GaBP2 in P3m1, +2% biaxial (0001) strain at constant perpendicular cell length by DFT (LDA) => lowest optical phonon at the zone centre (negative if imaginary) 121.6 cm⁻¹
PdPtSeTe in Pmm2 by DFT (LDA) => lowest optical phonon at the zone centre (negative if imaginary) 75.38 cm⁻¹
WMoS4 in P-6m2, P = 1.5 GPa by DFT (LDA) => lowest optical phonon at the zone centre (negative if imaginary) 38.22 cm⁻¹
Ga2AlSb3 in I-4m2, (001) in-plane biaxial strain of -1% by MACE-MPA-0 (machine-learned potential) => lowest optical phonon at the zone centre (negative if imaginary) 55.75 cm⁻¹
Sr2HfTiO6 in Pmm2 by SevenNet-l3i5 (machine-learned potential) => lowest optical phonon at the zone centre (negative if imaginary) -153.2 cm⁻¹
AlSb in F-43m, +1.5% uniaxial strain along [001] by DFT (PBEsol) => lowest optical phonon at the zone centre (negative if imaginary) 308.5 cm⁻¹, mean electronic relative permittivity 12.06 [experiment: unstrained AlSb (zincblende, F-43m): electronic permittivity 10.24 (from refractive index)]
Au2PbHfO4 in P-3m1 by MACE-MPA-0 (machine-learned potential) => lowest optical phonon at the zone centre (negative if imaginary) -30.77 cm⁻¹
MoB2 in P63/mmc by r2SCAN+rVV10 => lowest optical phonon at the zone centre (negative if imaginary) 120.1 cm⁻¹
Ge3Si in P63mc, (0001) in-plane biaxial strain of -1.6% by GFN1-xTB (tight binding) => lowest optical phonon at the zone centre (negative if imaginary) 42.24 cm⁻¹
GaAlN2 in P3m1 by DFT (PBEsol) => lowest optical phonon at the zone centre (negative if imaginary) 84.59 cm⁻¹, mean electronic relative permittivity 5.177, long-wavelength refractive index (mean over directions) 2.275, birefringence (extraordinary less ordinary index) 0.037 [experiment: Al0.5Ga0.5N (alloy, P63mc): electronic permittivity 4.4 (film, in the basal plane, infrared ellipsometry)]
KLuS2 in R-3m, at 0.5 GPa by DFT (PBE) => lowest optical phonon at the zone centre (negative if imaginary) 96.40 cm⁻¹
rock-salt sodium bromide, uniaxial ε_[001] = +3%, ε⊥ = 0 by PBEsol+D3(BJ) => lowest optical phonon at the zone centre (negative if imaginary) 122.0 cm⁻¹, mean electronic relative permittivity 2.974, long-wavelength refractive index (mean over directions) 1.724, birefringence (extraordinary less ordinary index) 0.003 [experiment: unstrained NaBr (Fm-3m): electronic permittivity 2.6 (table mostly at 300 K), refractive index 1.6412 (at 589.3 nm)]